{"compound": "trigonal MgBi4Te7(0001) slab", "space_group": "P-3m1, No. 164", "method": "r2SCAN+rVV10", "surface energy per unit area [J m-2]": 0.1}
{"compound": "rhombohedral CoCa4O6", "space_group": "R-3c, No. 167", "system": "j: 0.2, double counting: following, kelvin: 600", "method": "r2SCAN+DMFT at 600 K with J = 0.2 eV, paramagnetic", "DMFT long-time local moment along one axis in the paramagnetic state, maximum over sites [μB]": 0.85}
{"compound": "orthorhombic GaPd2Ba", "space_group": "Pmmn, No. 59", "method": "r2SCAN", "mass per unit volume [g/cc]": 7.37, "decomposition energy ΔEd (compound minus competing phases) [meV/atom]": -4, "cohesive energy Ec [eV atom⁻¹]": 4.00, "Fermi-level density of states [per eV per atom]": 0.33}
{"compound": "monoclinic CdAg2GeTe2Se2", "space_group": "C2, No. 5", "method": "r2SCAN", "volume per atom [A^3/atom]": 29}
{"compound": "orthorhombic antimony tribromide (SbBr3)", "space_group": "Pnma, No. 62", "method": "r2SCAN+rVV10", "net spin moment [μB per atom]": 0.0}
{"compound": "orthorhombic TiBi2O5", "space_group": "Cmc2_1, No. 36", "method": "r2SCAN", "shear modulus of elasticity [GPa]": 39, "modulus of elasticity [GPa]": 88}
{"compound": "Sb8Te3S9", "space_group": "P-1", "method": "HSE06+D3", "calculated Eg (direct) [eV]": 1.36, "calculated energy gap including spin-orbit interaction [eV]": 1.25, "mass per unit volume [g/cc]": 5.54, "decomposition energy ΔEd (compound minus competing phases) [meV/atom]": 34}
{"compound": "ZnZr8N4", "space_group": "I4/m", "method": "r2SCAN", "heat of formation [eV atom⁻¹]": -1.3}
{"compound": "cubic SnNi2Gd", "space_group": "Fm-3m, No. 225", "method": "r2SCAN", "volume per atom [A^3/atom]": 17}
{"compound": "chalcopyrite magnesium germanium arsenide", "method": "r2SCAN", "shear modulus of elasticity [GPa]": 29, "modulus of elasticity [GPa]": 76}
{"compound": "monoclinic YSeO3F(011) slab", "space_group": "P2_1/c, No. 14", "method": "r2SCAN+rVV10", "remark": "about 0.8 eV more on a face of like energy", "electron affinity at the semilocal level [eV]": 2.62, "ionisation potential from a semi-local functional [eV]": 7.41}
{"compound": "tetragonal Hg2AgBSe4(001) slab", "space_group": "I-42m, No. 121", "method": "r2SCAN+rVV10", "ionization potential (IP) [eV]": 5.1}
{"compound": "rhombohedral Sr3SO6", "space_group": "R-3, No. 148", "method": "r2SCAN", "volume per atom [A^3/atom]": 13}
{"compound": "SrCaSi3", "space_group": "Cmcm", "system": "(131) surface", "method": "LDA", "surface energy per unit area [J m-2]": 0.8}
{"compound": "Pd5Al3", "space_group": "I4/mmm", "system": "(114) surface", "method": "r2SCAN", "workfunction [eV]": 4.8}
{"compound": "Ca8BiIn15O32", "space_group": "R-3m", "system": "no spin", "method": "r2SCANh", "volume per atom [A^3/atom]": 14}
{"compound": "Pd2B", "space_group": "Pnnm", "system": "(110) surface", "method": "RPBE", "OH adsorption energy using the revised PBE functional of Hammer, Hansen and Nørskov [eV]": -0.41}
{"compound": "hexagonal Zn3Pt2Sm", "space_group": "P6/mmm, No. 191", "method": "r2SCAN", "heat of formation [eV atom⁻¹]": -0.8}
{"compound": "monoclinic HfSc2N3", "space_group": "C2/m, No. 12", "method": "r2SCAN+rVV10", "shear modulus of elasticity [GPa]": 186, "modulus of elasticity [GPa]": 443}
{"compound": "tetragonal ordered Ni3Ge0.5Si0.5(001) slab", "space_group": "P4/mmm, No. 123", "system": "ISPIN = 1", "method": "r2SCAN", "surface energy per unit area [J m-2]": 2.4}
{"compound": "cubic AlGe", "space_group": "F-43m, No. 216", "method": "r2SCAN", "heat of formation [eV atom⁻¹]": 0.3}
{"compound": "rhombohedral AlZnSbTe(11-23) slab", "space_group": "R3m, No. 160", "method": "r2SCAN+rVV10", "remark": "may be polar", "surface energy per unit area [J m-2]": 0.8}
{"compound": "trigonal Bi2SrO6", "space_group": "P-31m, No. 162", "method": "HSEsol", "heat of formation [eV atom⁻¹]": -1.4}
{"compound": "monoclinic ThCu2Ba2S5", "space_group": "C2/m, No. 12", "method": "r2SCAN+rVV10", "mass per unit volume [g/cc]": 5.59, "decomposition energy ΔEd (compound minus competing phases) [meV/atom]": -42, "cohesive energy Ec [eV atom⁻¹]": 5.26}
{"compound": "tetragonal ordered AgMg2In0.125Ga0.875Te4", "space_group": "I-42m, No. 121", "method": "HSEsol", "heat of formation [eV atom⁻¹]": -0.7}
{"compound": "Ta2ZnC", "space_group": "P63/mmc", "method": "r2SCAN", "heat of formation [eV atom⁻¹]": -0.4}
{"compound": "garnet-type In2Ca3Ge3O12", "method": "r2SCAN", "heat of formation [eV atom⁻¹]": -2.4}
{"compound": "rhombohedral K4Ge2Si3O12", "space_group": "R-3c, No. 167", "method": "r2SCAN", "energy of the self-trapped hole level above the valence band maximum [eV]": 2.26, "self-trapping energy for holes [eV]": 0.791}
{"compound": "perovskite BiSrO3", "method": "r2SCAN", "volume per atom [A^3/atom]": 16, "lab value": "volume = 15.38 Å³/atom (diffraction)"}
{"compound": "Cu2InAlTe4", "space_group": "I-4", "system": "(110) surface", "method": "DD-RSH-CAM, as a correction to r2SCAN+rVV10", "IP (DD-RSH-CAM) [eV]": 5.53, "E_vac − E_CBM (DD-RSH-CAM) [eV]": 3.50}
{"compound": "cubic BeRu2Nb(331) slab", "space_group": "Fm-3m, No. 225", "method": "r2SCAN", "workfunction [eV]": 4.4}
{"compound": "cubic InBiSrBaO6", "space_group": "F-43m, No. 216", "method": "r2SCAN", "calculated Eg (direct) [eV]": 0.29}